Simulation summary

Ir6MoTi8W in I4/mmm by MACE-MPA-0 (machine-learned potential) => mean atomic volume 15.2 Å³/atom
CuAg3Au3In5 in P3m1 by DFT-HSE06 => mean atomic volume 22.0 Å³/atom
red lead in Pbam by SevenNet-l3i5 (machine-learned potential) => mean atomic volume 17.8 Å³/atom [observed: Pb3O4 (P42/mbc): volume = 18.20 Å³/atom (293 K, diffraction)]
MgCdGe in F-43m, +1.5% uniaxial strain along [111] by HISS (remark: doubtful: the result may have an error that comes from the set-up or the analysis) => mean atomic volume 22.1 Å³/atom
Co2Fe3Ni in C2/m, 9 GPa by MACE-MPA-0 (machine-learned potential) => mean atomic volume 10.9 Å³/atom
Ga4NP3 in P3m1, 6 GPa by DFT-r2SCAN => mean atomic volume 17.0 Å³/atom
CdMg3O6W in R3m by DFT-r2SCAN => mean atomic volume 12.6 Å³/atom
ZrNb2VN4 in P2/m, spins alternating (100) planes by DFT-PBEsol => mean atomic volume 10.4 Å³/atom